Calculated properties

DFT (PBEsol) predicts that O-site P (PO) (site 2 of 4) in Nb2YLaO8 in C2, #5 (6.25% P) has a lattice parameter along the a axis of 7.243 Å, a cell length b of 11.25 Å, a cell parameter along the c axis of 5.242 Å, a d_avg (doped site to nearest atom) of 2.296 Å and a change in cell volume per atom of 4.904 %. DFT (PBE) gives Bi substituting for Mg in Mg8SiGe3 in Pm-3m (1 in 16) a lattice parameter along the a axis of 6.465 Å, an average distance from the impurity site to the 4 nearest atoms of 2.909 Å and a change in cell volume per atom of 3.200 %. rev-vdW-DF2 predicts that PdPtSe3S in P21, #4 has a lattice parameter along the a axis of 5.709 Å, a cell length b of 7.838 Å and a cell parameter along the c axis of 5.816 Å. PBE+D3(BJ) predicts that S-site As (AsS) in 2H-tungsten disulfide (under +3% of biaxial strain in the (0001) plane, 1 in 16) has a lattice parameter along the a axis of 3.248 Å, a cell parameter along the c axis of 11.93 Å, an average distance from the impurity site to the 3 nearest atoms of 2.547 Å and a change in cell volume per atom of -0.648 %. DFT (PBE) predicts that S-site Cl (ClS) in ordered CdS0.5Se0.5 in R-3m, #166 (25% Cl) has a lattice parameter along the a axis of 4.012 Å, a cell parameter along the c axis of 19.58 Å, an average distance from the impurity site to the 6 nearest atoms of 2.900 Å and a change in cell volume per atom of 2.389 %. DFT (r2SCAN) predicts that ordered Ga0.5Al0.5As in Pmn21, #31 has a lattice parameter along the a axis of 4.013 Å, a cell length b of 8.028 Å, a cell parameter along the c axis of 5.667 Å, a mass per unit volume of 4.485 g/cm3, a mean nearest-neighbor separation of 2.454 Å and a shortest interatomic distance of 2.453 Å. PBE+D3(BJ) predicts that Hf-site Nb (NbHf) in ordered Hf0.5Zr0.5S2 in C2/m, #12 (1 in 6) has a lattice parameter along the a axis of 13.03 Å, a cell length b of 3.586 Å, a cell parameter along the c axis of 6.220 Å, an average distance from the impurity site to the 6 nearest atoms of 2.480 Å and a change in cell volume per atom of -1.572 %. DFT (r2SCAN) gives N substituting for O in ferroelectric LiTaO3 in R3c (8.33% N) a lattice parameter along the a axis of 5.156 Å, a cell parameter along the c axis of 13.88 Å, an average distance from the impurity site to the 4 nearest atoms of 2.146 Å and a change in cell volume per atom of 1.198 %. DFT (PBE) predicts that ordered Zr0.5Ti0.5N in P4/mmm, #123 has a lattice parameter along the a axis of 3.151 Å, a cell parameter along the c axis of 4.434 Å, a mass per unit volume of 6.304 g/cm3, a mean nearest-neighbor separation of 2.217 Å and a shortest interatomic distance of 2.217 Å. DFT (PBEsol) predicts that Ba-site Y (YBa) in ZnBa2TeO6 in I4/mmm, #139 (1 in 6) has a lattice parameter along the a axis of 5.766 Å, a cell parameter along the c axis of 8.119 Å, an average distance from the impurity site to the 12 nearest atoms of 2.763 Å and a change in cell volume per atom of 0.003 %. DFT (PBEsol) predicts that ordered Mg0.5Zn0.5Te in P3m1, #156 has a lattice parameter along the a axis of 4.403 Å and a cell parameter along the c axis of 7.300 Å. DFT (PBE) predicts that Se substituting for Cl in CdSbS2Cl in Pnma (25% Se) has a lattice parameter along the a axis of 9.730 Å, a cell length b of 3.947 Å, a cell parameter along the c axis of 12.82 Å, an average distance from the impurity site to the 2 nearest atoms of 2.709 Å and a change in cell volume per atom of 0.218 %. DFT (PBEsol) predicts that Ta substituting for V in Ca3VCAs2 in P-6m2 (1 in 4) has a lattice parameter along the a axis of 3.669 Å, a cell parameter along the c axis of 13.06 Å, an average distance from the impurity site to the 3 nearest atoms of 2.134 Å and a change in cell volume per atom of 0.568 %. PBE+D3(BJ) predicts that ordered Zr0.5Ti0.5SeS in P3m1, #156 has a lattice parameter along the a axis of 3.557 Å and a cell parameter along the c axis of 23.13 Å. DFT (PBEsol) gives an atomically thin sheet of ordered Mg0.5Cd0.5Cl2 a lattice parameter along the a axis of 6.417 Å, a cell length b of 7.444 Å and a thickness between the outermost atoms of 2.848 Å. DFT (PBEsol) gives ordered Ga0.8Al0.2P0.2As0.8 in Cm, #8 a lattice parameter along the a axis of 6.883 Å, a cell length b of 3.974 Å and a cell parameter along the c axis of 16.39 Å. DFT (PBE) predicts that hcp Re in P63/mmc has a lattice parameter along the a axis of 2.774 Å, a cell parameter along the c axis of 4.481 Å, a mass per unit volume of 20.71 g/cm3, a mean nearest-neighbor separation of 2.754 Å and a shortest interatomic distance of 2.754 Å. In the lab, it shows a = 2.76, c = 4.45 Å (hcp (A3), 298 K) and a density of 21 g/cm³ (hcp, 293 K). DFT (PBEsol) gives ordered In0.5Ga0.5Se in P4/mmm, #123 a lattice parameter along the a axis of 3.988 Å and a cell parameter along the c axis of 5.617 Å. DFT (r2SCAN) gives N-site S (SN) in NbZrCN in R3m, #160 (14.3% S) a lattice parameter along the a axis of 3.243 Å, a cell parameter along the c axis of 16.01 Å, an average distance from the impurity site to the 6 nearest atoms of 2.486 Å and a change in cell volume per atom of 3.481 %. DFT (PBE) predicts that N substituting for O (next to 1 Ir and 2 Ti) in TiIrO4 in Cmmm (1 in 16) has a lattice parameter along the a axis of 6.481 Å, a cell length b of 6.527 Å, a cell parameter along the c axis of 3.080 Å, an average distance from the impurity site to the 3 nearest atoms of 1.952 Å and a change in cell volume per atom of 0.400 %. DFT (PBEsol) gives HfWO4 in Pmmm, #47 a lattice parameter along the a axis of 3.029 Å, a cell length b of 6.837 Å, a cell parameter along the c axis of 6.858 Å, a mass per unit volume of 9.971 g/cm3, a mean nearest-neighbor separation of 2.023 Å and a shortest interatomic distance of 1.989 Å. DFT (PBE) predicts that sodium selenate in Fddd, #70 has a lattice parameter along the a axis of 6.194 Å, a cell length b of 10.35 Å and a cell parameter along the c axis of 12.77 Å. Experimentally, Na2SeO4 (Fddd) has a = 6.099, b = 10.163, c = 12.59 Å (diffraction, on the paper's own axes). DFT (r2SCAN) gives Al-site Zn (ZnAl) in C15 Al2Ca in Fd-3m, #227 (1 in 16) a lattice parameter along the a axis of 7.972 Å, an average distance from the impurity site to the 6 nearest atoms of 2.799 Å and a change in cell volume per atom of -0.510 %. DFT (r2SCAN) predicts that ordered YSc2.5In0.5N4 in C222, #21 has a lattice parameter along the a axis of 6.570 Å, a cell length b of 9.239 Å and a cell parameter along the c axis of 6.572 Å. DFT (PBE) predicts that Fe2Co4InSb in R-3m has a lattice parameter along the a axis of 4.245 Å and a cell parameter along the c axis of 20.75 Å. DFT (r2SCAN) gives Cl-site Se (SeCl) in ordered AcOBr0.5Cl0.5 in P4mm, #99 (1 in 4) a lattice parameter along the a axis of 4.281 Å, a cell parameter along the c axis of 7.496 Å, an average distance from the impurity site to the 18 nearest atoms of 3.665 Å and a change in cell volume per atom of 1.377 %. DFT (PBEsol) predicts that Ni-site Cu (CuNi) in NiPtGe in Pmmn, #59 (12.5% Cu) has a lattice parameter along the a axis of 2.799 Å, a cell length b of 3.708 Å, a cell parameter along the c axis of 7.951 Å, an average distance from the impurity site to the 13 nearest atoms of 2.657 Å and a change in cell volume per atom of 0.636 %. rev-vdW-DF2 gives Pb3SnO4 in I4mm, #107 a lattice parameter along the a axis of 5.628 Å, a cell parameter along the c axis of 10.01 Å, a mass per unit volume of 8.427 g/cm3, a mean nearest-neighbor separation of 2.266 Å and an average layer-to-layer distance of 5.004 Å. DFT (PBE) predicts that Co3Ge2 in P-6m2, #187 has a lattice parameter along the a axis of 3.930 Å, a cell parameter along the c axis of 4.868 Å, a mass per unit volume of 8.215 g/cm3, a mean nearest-neighbor separation of 2.336 Å and a shortest interatomic distance of 2.269 Å. DFT (PBEsol) gives ordered In0.5Ga0.5N in P3m1, #156 (under +1.5% of biaxial strain in the (0001) plane (on the ordered crystal's own axes)) a lattice parameter along the a axis of 3.404 Å and a cell parameter along the c axis of 10.90 Å. DFT (r2SCAN) gives AgYMg in P31m, #157 a lattice parameter along the a axis of 7.611 Å and a cell parameter along the c axis of 4.211 Å. PBE+D3(BJ) predicts that S-site Br (Br_S) in VWS2Se2 in P-6m2, #187 (1 in 8) has a lattice parameter along the a axis of 3.215 Å, a cell parameter along the c axis of 12.26 Å, an average distance from the impurity site to the 3 nearest atoms of 2.611 Å and a change in cell volume per atom of 0.173 %.